* ReMo$_3$S$_7$Se in P3m1, no. 156: DFT (LDA) (remark: doubtful: it includes the strain energy of another functional's geometry) energy of formation -0.87 eV/atom
* CrVHfN$_3$ in P3m1, no. 156: DFT-PBEsol net moment 0.37 μB/atom
* GeTe$_2$ in Pa$\bar{3}$, no. 205, lattice fixed to that of PbTe$_2$: PET-OMat-S (machine-learned potential) shear modulus (Hill average) 10.25 GPa, Young's modulus (Hill average) 24.08 GPa, elastic constant C11 26.92 GPa, elastic constant C12 5.07 GPa, elastic constant C44 9.81 GPa, Poisson's ratio (Hill average) 0.175
* La2Cu2O5 in Pbam, +2.4% biaxial strain in the (001) plane, other dimensions held: MACE-MPA-0 (machine-learned potential) energy relative to the unstrained cell 10.61 meV/atom, mean in-plane stress, positive in tension 5.189 GPa
* In$_2$Al$_2$PAs$_3$ in Cmm2, no. 35, (001)-plane biaxial strain: +3%: hybrid DFT (HSE06) lattice constant a 8.472 Å, lattice constant b 8.498 Å, lattice constant c 5.655 Å, density 4.399 g/cm³, mean distance to the nearest neighbour 2.496 Å, shortest distance from In to its first shell of neighbours 2.584 Å
* CdHgS$_2$ in Pna2$_1$, no. 33: DFT (r2SCAN) volume 25.7 Å³/atom
* Zn$_2$Hg$_2$S$_3$Te in R3m, no. 160: hybrid DFT (HSE06) calculated smallest direct gap 0.530 eV
* InGa$_3$P$_2$Sb$_2$ in Cc, no. 9: TM (remark: doubtful: it includes the strain energy of another functional's geometry) energy relative to the Cmm2 order 6.841 meV/atom
* YCoNi3Sn6 in Cm: DFT (r2SCAN) calculated band gap 0.00 eV
* TlSe-type InGaSe$_2$ in I4/mcm, no. 140, at 0.5 GPa: DFT-PBEsol volume 24.2 Å³/atom
* K$_3$OsS$_4$ in I4/mmm, no. 139: TASK net moment 0.13 μB/atom
* Na$_3$PO$_4$ in I$\bar{4}$2m, no. 121, lattice fixed to that of Ag$_3$PO$_4$: DFT-PBEsol calculated band gap 3.68 eV
* TiAu6Ag in C2/m: SevenNet-l3i5 (machine-learned potential) volume 17.7 Å³/atom
* CsNa$_2$TaSe$_3$O in Cm, no. 8: SevenNet-0+D3(BJ) (machine-learned potential) energy of formation -1.36 eV/atom
* Mg$_2$Hg$_6$S$_5$Se$_3$ in P3m1, no. 156: r2SCANh calculated smallest direct gap 0.394 eV
* Cl in Cmce, no. 64, +2.25% [100] uniaxial strain, lateral dimensions fixed: r2SCAN+D4 calculated band gap 3.11 eV
* Zr8V in I4/mmm: DFT (r2SCAN) (remark: not the ground state; doubtful) density 6.554 g/cm³, mean distance to the nearest neighbour 2.976 Å, lattice constant a 11.11 Å, lattice constant c 3.204 Å, mean distance from the V site to its 8 nearest neighbours 2.901 Å
* Ti$_5$Al in Cmmm, no. 65, (001)-plane biaxial strain: +1.6%: DFT (r2SCAN) calculated band gap 0.00 eV
* Ag2AuSb4 in C2/m, +1% biaxial strain in the (001) plane: hybrid DFT (HSE06) density of states within about 0.2 eV of the Fermi level 0.414 states/eV per atom
* KHgH$_3$ in Pm$\bar{3}$m, no. 221: DFT-PBEsol bulk modulus 48 GPa
* In$_2$Sb$_2$Se$_3$Te$_3$ in P2/m, no. 10: r2SCAN+D3(BJ) density 6.268 g/cm³, mean distance to the nearest neighbour 2.844 Å, lattice constant a 7.127 Å, lattice constant b 4.129 Å, lattice constant c 10.09 Å, β of the conventional cell 102.9 °
* Ti$_3$Cu$_4$ in I4/mmm, no. 139: DFT (LDA) density of states within about 0.2 eV of the Fermi level 0.607 states/eV per atom, spin polarisation near the Fermi level -0.67 %, largest spin moment on one atom 0.201 μB; vs lab value: ordered moment 0.17 μB (single crystal, for Ti, 5 K, single-crystal neutron diffraction)
* SrCaO$_2$ in P$\bar{3}$m1, no. 164: rigid-ion Morse (force field) bulk modulus 91 GPa
* La$_4$Al$_3$In in C2/m, no. 12: DFT-PBEsol density of states within about 0.2 eV of the Fermi level 0.547 states/eV per atom, shear modulus (Hill average) 33.76 GPa, Young's modulus (Hill average) 84.38 GPa, Poisson's ratio (Hill average) 0.250, longitudinal speed of sound in a polycrystal 4.127 km/s, transverse speed of sound in a polycrystal 2.384 km/s